{"compound": "orthorhombic TiHfPb2O6", "space_group": "Pmm2, #25", "method": "DFT (PBEsol)", "remark": "doubtful", "electron effective mass m* [m_0]": 1.04}
{"compound": "monoclinic ordered Cd0.75Zn0.25Te", "space_group": "Cm, #8", "system": "(001) plane strained biaxially by +1.5%", "method": "bond-order (force field)", "total energy per atom referenced to zero strain [meV atom⁻¹]": 2.896, "mean in-plane stress (negative in compression) [GPa]": 0.949}
{"compound": "rhombohedral Ag", "space_group": "R-3m, #166", "method": "DFT-LDA", "atomic volume [Å^3/atom]": 16, "experiment": "Ag (Fm-3m): volume = 17.05 Å³/atom (293 K, diffraction)"}
{"compound": "trigonal TlKBr2", "space_group": "P-3m1, #164", "method": "DFT (PBE)", "lowest ω_opt(Γ) (< 0 if imaginary) [1/cm]": 30.02, "average ε_∞": 3.341, "long-wavelength index of refraction (isotropic average)": 1.828, "birefringence Δn (n_e − n_o)": -0.015}
{"compound": "orthorhombic Mo2NbW", "space_group": "Imm2, #44", "system": "cell parameters taken from TiNbMo2", "method": "DFT (PBEsol)", "mean nearest-neighbour distance [angstrom]": 2.715, "mean W-site bond distance (CN = 14) [angstrom]": 2.925}
{"compound": "WTe2", "system": "isolated sheet", "method": "DFT (PBEsol)", "cell length a [angstrom]": 3.445, "lattice parameter b [angstrom]": 6.245, "mean nearest-neighbour distance [angstrom]": 2.741, "thickness between the outermost atoms [angstrom]": 4.193}
{"compound": "tetragonal ordered Cd0.5Zn0.5Se", "space_group": "P-4m2, #115", "system": "(001) plane strained biaxially by +1%", "method": "DFT-LDA", "directionally averaged hole effective mass (harmonic mean) [m_0]": 0.134}
{"compound": "hexagonal ordered W0.5Mo0.5Se2", "space_group": "P-6m2, #187", "system": "uniaxial strain ∥ [0001]: -0.75%", "method": "GFN1-xTB (tight binding)", "remark": "without LO-TO splitting", "highest phonon wavenumber at q = 0 (without LO–TO splitting) [1/cm]": 305}
{"compound": "trigonal WTiN2", "space_group": "P3m1, #156", "method": "r2SCAN meta-GGA", "remark": "doubtful: it includes the strain energy of another functional's geometry", "formation energy per atom [eV per atom]": -0.9}
{"compound": "MoSi2-type AlAu2", "system": "pressurized to 4 GPa", "method": "DFT (PBEsol)", "lowest ω_opt(Γ) (< 0 if imaginary) [1/cm]": 99.00}
{"compound": "tetragonal W4N3", "space_group": "I4/mmm, #139", "system": "pressurized to 4 GPa", "method": "r2SCAN meta-GGA", "atomic volume [Å^3/atom]": 11}
{"compound": "rhombohedral InGaPSb", "space_group": "R3m, #160", "method": "DFT (PBE)", "remark": "without LO-TO splitting", "highest phonon wavenumber at q = 0 (without LO–TO splitting) [1/cm]": 320}
{"compound": "orthorhombic NbTi2LaO7", "space_group": "Cmcm, #63", "method": "optB88-vdW", "density of states within about 0.4 eV of the Fermi energy [states/eV per atom]": 0.528, "spin polarization around the Fermi energy [%]": 57.13, "largest single-site spin moment (m_max) [Bohr magnetons]": 0.554}
{"compound": "cubic TiSrO3", "space_group": "Pm-3m, #221", "system": "(001) plane strained biaxially by +2%", "method": "DFT (PBEsol)", "remark": "doubtful", "directionally averaged hole effective mass (harmonic mean) [m_0]": 1.169}
{"compound": "rhombohedral AgNaClBr", "space_group": "R3m, #160", "system": "(0001) plane strained biaxially by +2%", "method": "DFT (PBE)", "remark": "without LO-TO splitting", "highest phonon wavenumber at q = 0 (without LO–TO splitting) [1/cm]": 149}
{"compound": "TaNbO4", "space_group": "P-421m", "method": "DFT (PBE)", "cell length a [angstrom]": 4.962, "unit cell dimension c [angstrom]": 5.833, "mass per unit volume [g/cm^3]": 7.812, "mean nearest-neighbour distance [angstrom]": 2.028}
{"compound": "tetragonal NbTiBa2O6", "space_group": "P4/mmm, #123", "system": "(001) plane strained biaxially by +1%", "method": "PET-OMat-S (machine-learned potential)", "atomic volume [Å^3/atom]": 14}
{"compound": "monoclinic HfSSe", "space_group": "P2/m, #10", "system": "(100) plane strained biaxially by -3%", "method": "PBE+D3(BJ)", "cell length a [angstrom]": 6.018, "lattice parameter b [angstrom]": 3.548, "unit cell dimension c [angstrom]": 6.130, "mass per unit volume [g/cm^3]": 7.348, "mean nearest-neighbour distance [angstrom]": 2.558, "minimum first-shell coordination distance d_min of Se [angstrom]": 2.638}
{"compound": "tetragonal TiPbO3", "method": "AM05", "remark": "doubtful: it relaxed to a cell whose proportions differ from the given one's by over 8%", "atomic volume [Å^3/atom]": 13, "experiment": "volume = 12.67 Å³/atom (158 K, diffraction)"}
{"compound": "MgZn2O3", "space_group": "Cmc21", "system": "Cmc21 order with 44% unlike pairs", "method": "DFT (PBE)", "atomic volume [Å^3/atom]": 12}
{"compound": "GeSnS2Se2", "system": "sheet, +2.4% uniaxial strain along a shortest lattice vector, other dimensions held", "method": "HSEsol", "calculated smallest valence-to-conduction band gap at the same k-point [eV]": 1.374}
{"compound": "trigonal WNbS3Se", "space_group": "P3m1, #156", "system": "(0001) plane strained biaxially by +1.2%", "method": "rev-vdW-DF2", "remark": "doubtful: the average over energy may be far from the value at the Fermi level itself, and can even change the other way", "density of states within about 0.2 eV of the Fermi energy [states/eV per atom]": 0.463}
{"compound": "hexagonal SnSb", "space_group": "P6/mmm, #191", "system": "pressurized to 1.5 GPa", "method": "r2SCAN+SOC", "calculated band gap [eV]": 0.0, "experiment": "SnSb (alloy, R-3m) at ambient pressure: band gap = 0 eV (metallic, no gap)"}
{"compound": "FeCoMn", "space_group": "P3m1", "method": "DFT-LDA", "density of states within about 0.2 eV of the Fermi energy [states/eV per atom]": 1.428, "mean magnitude of the group velocity on the Fermi surface [10⁵ m/s]": 2.874, "largest single-site spin moment (m_max) [Bohr magnetons]": 0.004}
{"compound": "BaMnAu2", "space_group": "P4/mmm", "method": "DFT (PBE)", "remark": "doubtful: it includes the strain energy of another functional's geometry", "formation energy per atom [eV per atom]": -0.2}
{"compound": "monoclinic AgW3", "space_group": "P2/m, #10", "method": "MACE-MPA-0 (machine-learned potential)", "atomic volume [Å^3/atom]": 16}
{"compound": "orthorhombic MoTiN", "space_group": "F222, #22", "method": "DFT (PBE)", "atomic volume [Å^3/atom]": 12}
{"compound": "trigonal Sn2Ti2S7Se", "space_group": "P3m1, #156", "system": "uniaxial strain ∥ [1-100]: +1.6%", "method": "PET-OMat-S+D3(BJ) (machine-learned potential)", "remark": "doubtful: the cells may differ in a second way, such as a distortion that only some of them made, so their differences needn't come from the stated change", "total energy per atom referenced to zero strain [meV atom⁻¹]": 1.896, "axial stress under uniaxial loading (tensile positive) [GPa]": 1.781}
{"compound": "orthorhombic Cd4Se2STe", "space_group": "Pmm2, #25", "system": "uniaxial strain ∥ [100]: +3%", "method": "r2SCAN meta-GGA", "total energy per atom referenced to zero strain [meV atom⁻¹]": 3.330, "axial stress under uniaxial loading (tensile positive) [GPa]": 1.264}
{"compound": "monoclinic AlGa2In3Sb6", "space_group": "Cm, #8", "method": "r2SCAN+D3(BJ)", "directionally averaged hole effective mass (harmonic mean) [m_0]": 0.082}
{"compound": "trigonal MoW2O9", "space_group": "P-3m1, #164", "system": "uniaxial strain ∥ [0001]: -0.8%", "method": "DFT (PBEsol)", "remark": "doubtful: the gap is so narrow that the bands may be inverted", "directionally averaged hole effective mass (harmonic mean) [m_0]": 1.679}
{"compound": "BiHgSeS2", "system": "isolated sheet", "method": "HSE06@PBE", "EA [eV]": 4.0}